First-principles data

compound  symmetry  system  functional  remark  result  experiment
MoZrSi2  #11  -  HISS  -  electronic density of states near the Fermi level (within about 0.2 eV) 0.190 states/eV per atom  -
Fe4Pd5  I4/mmm  -  MACE-MPA-0 (machine-learned potential)  -  heat of formation -0.1 eV per atom  -
V2ZrB2  #139  -  LDA (VWN)  -  electronic density of states near the Fermi level (within about 0.2 eV) 0.524 states/eV per atom  -
HgMg2I4  #166  -  rVV10  -  elastic stiffness constant C13 8.40 GPa; elastic stiffness constant C33 23.13 GPa; elastic stiffness constant C44 5.90 GPa; Voigt-Reuss-Hill Poisson ratio ν_VRH 0.277  -
LuBS3  #12  -  PBEsol  -  hole effective mass (harmonic mean over directions) 0.671 m_0; G_H 45.00 GPa; Young's modulus (Voigt–Reuss–Hill average) 114.5 GPa; Voigt-Reuss-Hill Poisson ratio ν_VRH 0.272; longitudinal sound velocity v_l (polycrystalline) 5.096 km s⁻¹  -
ZnN6  #14  uniaxial strain ε = -0.75% along [010]  HSE06+D3(BJ)  -  calculated band gap 5.0 eV  -
Au2B  #194  -  PBEsol  without LO-TO splitting  top zone-centre optical mode 417 cm^-1  -
Sr3GeO4  #38  -  HSE06  -  calculated band gap 3.0 eV  -
GaAl2As2Sb  Imm2  +2.4% biaxial strain in the (010) plane  PBEsol+D3(BJ)  -  strain energy 12.08 meV/atom; mean biaxial stress (tension positive) 3.219 GPa  -
GaInAsP  #115  uniaxial strain ε = -1.5% along [001]  GFN1-xTB (tight binding)  -  lowest zone-center optical phonon frequency (negative if imaginary) 30.39 cm^-1  -
4H-SnS2  #186  (0001) in-plane biaxial strain of +3%  HSE06+D3(BJ)  -  calculated band gap 1.9 eV  unstrained SnS2 (4-layer polytype, P63mc): band gap 2.22 eV (optical absorption)
Ga2ZnAu2  #164  -  HSE06  -  heat of formation -0.2 eV per atom  -
In2GeTe  #122  (001) in-plane biaxial strain of -1.6%  HISS  -  calculated smallest valence-to-conduction band gap at the same k-point 0.834 eV; strain energy 3.670 meV/atom; mean biaxial stress (tension positive) -1.168 GPa  -
SrNb2O6  C2/m  -  r2SCAN  -  effective mass of electrons 1.15 m_0  -
MoTaSSe3  #156  -  HSE06+D3(BJ)  -  calculated band gap 0.0 eV  -
NbAgCo2Ni2  Imm2  -  r2SCAN  doubtful  volume 13 Å3/atom  -
zinc-blende ZnSe  #216  +3% strain along the [111] axis, no transverse cell relaxation  HSE06  -  calculated band gap 2.2 eV  unstrained ZnSe (cubic, F-43m): band gap 2.67 eV (300 K)
LuCsSTe  #160  -  PBEsol  -  volume 31 Å3/atom  -
SnVZr  #139  -  r2SCAN+D3(BJ)-ATM+SOC  -  volume 19 Å3/atom  -
Ba2AlNbO6  Fm-3m  +2.4% uniaxial strain along [111], other dimensions held  optB88-vdW  -  calculated smallest valence-to-conduction band gap at the same k-point 2.892 eV  -
Pt2Nb  #227  in the NbCo2 lattice  r2SCAN  -  average nearest-neighbor distance 2.495 Å; average distance from the Pt site to its 6 nearest neighbors 2.360 Å  -
RhW  #123  -  OFR2  -  heat of formation -0.2 eV per atom  -
BaCrF6  R-3m  -0.5% biaxial strain in the (0001) plane  r2SCAN  doubtful: the run may have ended in a false, metastable or unconverged electronic or spin state  lowest zone-center optical phonon frequency (negative if imaginary) -643.0 cm^-1  -
WNi3  I4/mmm  -  r2SCAN+rVV10  -  heat of formation 0.0 eV per atom  -